## L12 Ni3Pd(111) surface (space group Pm-3m), 8.4 Å thick
MEAM (force field) results
specific surface energy: 1.50 J/m²

## tetragonal WO3 (space group P4/nmm)
DFT-PBE results
isotropic aggregate V_S: 3.595 km/s
elastic-constant Debye temperature T_D: 488.9 K
observed: WO3 (phase not stated): Debye temperature 380 K (1 to 55 K, calorimetric, heat capacity)

## ordered In0.5Al0.5Sb (space group I-42d), neutral Al on the Sb site (Al_{Sb}), 32-site supercell
DFT-PBEsol results
mean outward relaxation of the nearest neighbours around the defect: -0.085 Å
largest host-atom relaxation distance: 0.170 Å

## InGaSe3 (space group R3c), (11-20) surface, 3.4 Å film
DFT-PBE results
electron affinity (EA): 5.36 eV

## 1T-HfSe2 (space group P-3m1), two-dimensional structure, 3L
DFT (LDA) results
ionization energy: 5.53 eV

## Mg5In (space group P-62m)
DFT-PBE results
unit cell dimension a: 5.556 Å
c-axis length: 5.153 Å

## Mo2WSn6 (space group C222)
DFT (LDA) results
isotropic aggregate V_S: 2.772 km/s
elastic-constant Debye temperature T_D: 345.8 K

## Si3C2Ge (space group I-4m2), Ga substituting for Si (next to 4 C), 1 in 15
DFT (LDA) results
N(E) within ~0.4 eV of E_F: 0.177 states/eV per atom

## CsCl-type ZrRu, neutral Ru vacancy defect (Vac_{Ru}), 32-site supercell
DFT-PBE results
N(E) within ~0.4 eV of E_F: 0.421 states/eV per atom

## LaI3 (space group R-3)
PBE+D3(BJ) results
calculated density: 4.676 g/cm3
average nearest-neighbor distance ⟨d_NN⟩: 3.159 Å
unit cell dimension a: 7.849 Å
c-axis length: 20.75 Å
average distance between La and its 6 nearest neighbours: 3.160 Å
observed: LaI3 (orthorhombic, Cmcm): density 5.6 g/cm³ (298 K)

## rocksalt PbTe(001) surface, 16.1 Å thick
PW91 results
remark: doubtful: it includes the strain energy of another functional's geometry
specific surface energy: 0.18 J/m²

## ordered Si0.5Sn0.5 (space group P3m1), Al incorporated on the Si sublattice (Al_{Si}) (site 2 of 3), 8.33% Al substitution
DFT (r2SCAN) results
calculated largest energy gap near the Fermi level: 0.501 eV
calculated energy gap between occupied and unoccupied states: 0.000 eV

## Zr2Ti2VN5(010) surface (space group Imm2), 6.5 Å thick
DFT (r2SCAN) results
magnetization M: 0.10 Bohr magnetons per atom

## AgPS3 (space group C2/m)
DFT-PBE results
enthalpy of formation: -0.17 eV per atom

## ordered W0.5Mo0.5Se2 (space group Pmma), two-dimensional structure, 2L
optB86b-vdW results
ionization energy: 5.18 eV

## ordered CdBeS1.5Te0.5(11-20) surface (space group P3m1), 7.8 Å thick
DFT-PBEsol results
calculated direct band gap: 1.682 eV

## face-centered cubic Sn(111) surface, 11.2 Å thick
DFT-PBEsol results
specific surface energy: 0.39 J/m²
observed: Sn (I41/amd): mean surface energy 0.673 J/m² (at melting point, in vacuum, zero creep)

## Na3AsS2Se2 (space group P21)
HSE06+D3(BJ) results
calculated bandgap: 1.80 eV

## tetragonal BaO2(001) surface (space group I4/mmm), 13.7 Å thick
DFT-PBEsol results
specific surface energy: 0.29 J/m²

## Th2S3-type Ti2O3
SCAN results
remark: doubtful: it includes the strain energy of another functional's geometry
enthalpy of formation: -3.24 eV per atom
observed: Ti2O3 (α, R-3c): formation enthalpy -1520 kJ/mol (298 K)

## Si8CGe7 (space group P1), neutral Si vacancy defect (Vac_{Si}) (site 4 of 4), 32-atom cell, μ_i = μ_i(pure element)
optB88-vdW results
remark: doubtful: it includes the strain energy of another functional's geometry
E_f: 1.96 eV

## ordered InSb0.25P0.75 (space group P-43m)
DFT (r2SCAN) results
enthalpy of formation: -0.30 eV per atom

## pyrochlore La2Ti2O7 (space group Fd-3m), neutral La vacancy defect (Vac_{La}), 44-site supercell
DFT-PBEsol results
remark: doubtful: the moment doesn't fit the electron count, so bands are partly filled on this k-mesh
total magnetization of the cell: 2.667 μB
largest single-site spin moment (m_max): 0.251 μB

## ordered Zr0.5Ti0.5Si(010) surface (space group Pmc21), 5.1 Å thick
DFT (r2SCAN) results
work function: 3.92 eV

## Ba2ZrTiO6 (space group P4mm)
DFT (r2SCAN) results
calculated density: 6.066 g/cm3
average nearest-neighbor distance ⟨d_NN⟩: 2.142 Å
unit cell dimension a: 5.764 Å
c-axis length: 4.200 Å
average distance between Ba and its 4 nearest neighbours: 2.867 Å

## GaB2As3(110) surface (space group Cmc21), 5.4 Å thick
PBE+D4 results
remark: doubtful: it includes the strain energy of another functional's geometry
specific surface energy: 1.14 J/m²

## MoPI (space group P63mc)
DFT (LDA) results
N(E) within ~0.4 eV of E_F: 0.281 states/eV per atom
Hill-averaged shear modulus G_H: 54.24 GPa
E_VRH: 130.6 GPa
c11: 179.3 GPa
c12: 44.13 GPa
c13: 20.08 GPa

## TiTaAl4 (space group Amm2)
DFT-PBE results
remark: doubtful: it includes the strain energy of another functional's geometry
enthalpy of formation: -0.32 eV per atom

## Ti4Co7Ge6 (space group Im-3m)
DFT (r2SCAN) results
remark: doubtful: the average over energy may be far from the value at the Fermi level itself, and can even change the other way
N(E) within ~0.4 eV of E_F: 0.541 states/eV per atom

## CoAgIr(100) surface (space group Imm2), 4.0 Å thick
DFT-PBEsol results
remark: doubtful
spin polarisation in the vicinity of the Fermi level: -54.85 %

## zinc-blende GaP (space group F-43m)
HSE06@PBE results
calculated bandgap: 2.30 eV
observed: band gap 2.26 eV (300 K)

## ordered In0.75Ga0.25N(010) surface (space group Cm), 7.0 Å thick
PBEsol+D3(BJ) results
ionization energy: 5.40 eV